When CsRbSi4O9 (space group P6_3, no. 173) is calculated with r²SCAN, the total magnetic moment per atom is 0.00 Bohr magnetons per atom.

We ran HSE06+D3 on CsLiZnAl2Te5 (space group P222_1, no. 17) and found that its ΔH_f is -0.77 eV per atom.

When Ca3SiO (space group Pnma) is calculated with HSE, the theoretical minimum direct band gap is 0.57 eV. Experimentally, it has a band gap of 0.87 eV (powder, diffuse reflectance).

When a neutral S vacancy in Sc4GaS2 (space group Cmcm) (S-rich) is calculated with r²SCAN, the defect formation enthalpy ΔH_f is 4.81 eV.

When Ba5Sb4Te3 (space group P-3m1, no. 164) is calculated with r2SCAN+rVV10, the atomic volume is 39.8 Å³/atom.

When Li5Ta24Se49 (space group P3m1, no. 156) is calculated with a learned potential, harmonic, on a structure that the potential relaxed and DFT didn't, the minimum optical mode frequency at Γ from a machine-learning force field (MLFF, imaginary modes negative) is -20 cm^-1, the ML-potential frequency of the top Gamma-point phonon excluding the LO shift is 359 cm^-1, the lowest cell-doubling zone-boundary phonon frequency (MLIP, imaginary modes shown as negative) is -20 cm^-1, the frequency of the most unstable phonon mode with a machine-learned interatomic potential (negative, or 0 if all modes are stable) is -20 cm^-1 and the upper limit of the phonon spectrum predicted by an ML potential is 360 cm^-1.

We ran band alignment in G0W0 (on r2SCAN's bands) on the (001) surface of KNaGa2Ti4O12 (space group P21/m) and found that its IP (G0W0, most stable surface) is 6.16 eV and its E_vac − E_CBM (G0W0, most stable face) is 0.80 eV.

We ran r²SCAN on Mg2ZnO3 (space group C2/m, no. 12) and found that its stabilisation energy of the self-trapped hole relative to the delocalised hole is 0.49 eV and its separation between the STH level and the top of the valence band is 1.49 eV.